How well do first-principles methods describe K2B4O5(OH)4 (Pbcn)?

Volume. Calculations give 10.75 Å³/atom with r2SCAN. In the lab it is 10.72 Å³/atom (296 K, diffraction).